Simulation summary

## O9 Pb3 Ti2 Zr1 in Cmm2, Ta substituting for Ti, 1-in-4 replacement
GGA-PBEsol results
remark: doubtful: it includes the strain energy of another functional's geometry
substitution energy: 1.01 eV

## A15 triniobium germanide, Al substituting for Ge, 1-in-8 replacement
PET-OMat-S (machine-learned potential) results
substitution energy: 0.44 eV

## InGaAlP3 in P3m1
PET-MAD-S 1.6 (machine-learned potential) results
K0: 74 GPa

## Bi1 Mn1 Sb1 Te4 in R3m, atomically thin sheet, 2 layers thick
HSE03 results
maximum spin magnetic moment on a single atom: 4.422 μ_B

## Au in Fm-3m, (111) surface, 7.1 Å film
MS2 results
specific surface energy: 1.07 J/m²
expt.: Au (Fm-3m): mean surface energy 1.35 J/m² (solid-vapor interface)

## Li2TiSiO5 in P4/nmm
GGA-PBEsol results
highest Γ-point phonon frequency of the simulation cell: 987.0 cm-1

## Nb1 W1 in Cmmm, (010) surface plane, slab thickness = 11.2 Å
r²SCAN results
remark: doubtful: it includes the strain energy of another functional's geometry
specific surface energy: 2.74 J/m²

## As1 Br1 Cl4 Mg4 in Amm2
HSE results
calculated Eg: 3.41 eV

## Al2 Cu1 Mg1, (001)-cut slab, thickness ~14 Å, Cd replacing the outermost Al atoms
GGA-PBEsol results
work function φ: 4.08 eV

## caesium triiodide (CsI₃) in Pnma
HSE results
calculated Eg: 2.77 eV
expt.: band gap 1.79 eV (single crystal)

## chalcopyrite CdGeAs2 in I-42d, (110) surface, 4.2 Å film
LDA results
electron affinity: 4.61 eV

## Al3 As3 Ga2 P2 in Cm, (010) surface plane, slab thickness = 7.9 Å
LDA results
remark: doubtful: it includes the strain energy of another functional's geometry
specific surface energy: 0.95 J/m²

## α-cristobalite silicon(IV) oxide, (001) surface plane, slab thickness = 5.3 Å
GGA-PBEsol results
electron affinity: 3.97 eV
expt.: SiO2 (phase not stated): electron affinity 0.9 eV

## α-dirhodium trioxide, (0001) surface plane, slab thickness = 7.0 Å
GGA-PBE results
mean distance to the closest neighbouring atom: 1.987 Å
vertical distance between the film's topmost and bottommost nuclei: 5.732 Å
shortest interatomic distance: 1.931 Å

## S2 Se1 Sn2 Te1 in P3m1, neutral vacancy on the Sn sublattice (next to 3 S and 3 Se), 24-atom supercell
PBE+D3 results
remark: doubtful
near-Fermi-level density of states (DOS, window half-width ≈ 0.4 eV): 0.341 states/eV per atom

## Bi2 Sb4 Se2 Te7 in Cm
PBE+D3(BJ) results
lattice constant a: 22.11 Å
unit cell dimension b: 4.255 Å
c lattice constant: 10.19 Å
mass density: 6.975 g/cm3
mean distance to the closest neighbouring atom: 2.984 Å
lattice angle β of the conventional cell: 103.8 degrees

## ordered W₀.₅Mo₀.₅Ge₂ in Cmme, (110) surface plane, slab thickness = 8.1 Å
MACE-MPA-0 (machine-learned potential) results
specific surface energy: 1.58 J/m²

## Cu3 Li1 O2 in R3̄m, neutral vacancy on the Li sublattice, 24-atom supercell, referenced to the pure elements
LDA results
remark: doubtful: it includes the strain energy of another functional's geometry
E_form: 2.92 eV

## Al1 As2 Ga2 Sb1 in P3m1, Mg substituting for Ga (next to 1 As and 3 Sb), 1-in-8 replacement
vdW-DF-cx+U results
remark: doubtful
total spin moment per cell: 0.333 μ_B
maximum spin magnetic moment on a single atom: 0.039 μ_B

## moly disulfide (MoS₂), neutral vacancy on the Mo sublattice in a sheet, 36-atom supercell
GGA-PBEsol results
electron affinity: 5.57 eV

## Hf1 Ni2 O6 Ti1 in R3
GGA-PBE results
remark: doubtful
calculated widest band gap in the vicinity of the Fermi level: 1.003 eV
calculated E_gap (HOMO-LUMO): 1.003 eV

## metallic silver (Ag) in C2/m, neutral vacancy (site 1 of 2), 27-atom supercell, referenced to the pure elements
EAM (force field) results
E_form: 0.97 eV

## ScGe2SbS5 in P3m1
LDA results
mh* (harmonic average over directions): 1.287 mₑ

## Cl2 I4 K2 Re1 in I4/mmm
SevenNet-0 (machine-learned potential) results
average volume per atom: 37.6 Å3/atom

## Ge2 Ni1 Ti1 in Pmn2₁, (100) surface plane, slab thickness = 7.7 Å
GGA-PBEsol results
near-Fermi-level density of states (DOS, window half-width ≈ 0.2 eV): 0.581 states/eV per atom

## ScTaO4 in P21
MACE-MPA-0 (machine-learned potential) results
K0: 203 GPa

## C1 Si5 in P6̄m2, Sn substituting for Si (site 3 of 5), 1-in-30 replacement
GFN1-xTB (tight binding) results
near-Fermi-level density of states (DOS, window half-width ≈ 0.4 eV): 0.152 states/eV per atom

## rutile germanium(IV) oxide, (100) surface plane, slab thickness = 15.6 Å
GGA-PBE results
E_vac − E_VBM: 8.22 eV

## Co2 Hf1 Si2 in I4/mmm, (100) surface plane, slab thickness = 3.7 Å
GGA-PBEsol results
work function φ: 4.76 eV

## Ge5 Si9 in C2, neutral vacancy on the Si sublattice (site 2 of 5), 28-atom simulation cell, Si-rich chemical potentials
GGA-PBE results
E_form: 3.21 eV

## DyPtBi in F-43m, (110) surface, 4.7 Å film
GGA-PBEsol results
specific surface energy: 0.97 J/m²

## anhydrous lithium hydroxide (LiOH) in P4/nmm
PBEsol+D3(BJ) results
average volume per atom: 7.9 Å3/atom
expt.: volume 9.08 Å³/atom (diffraction)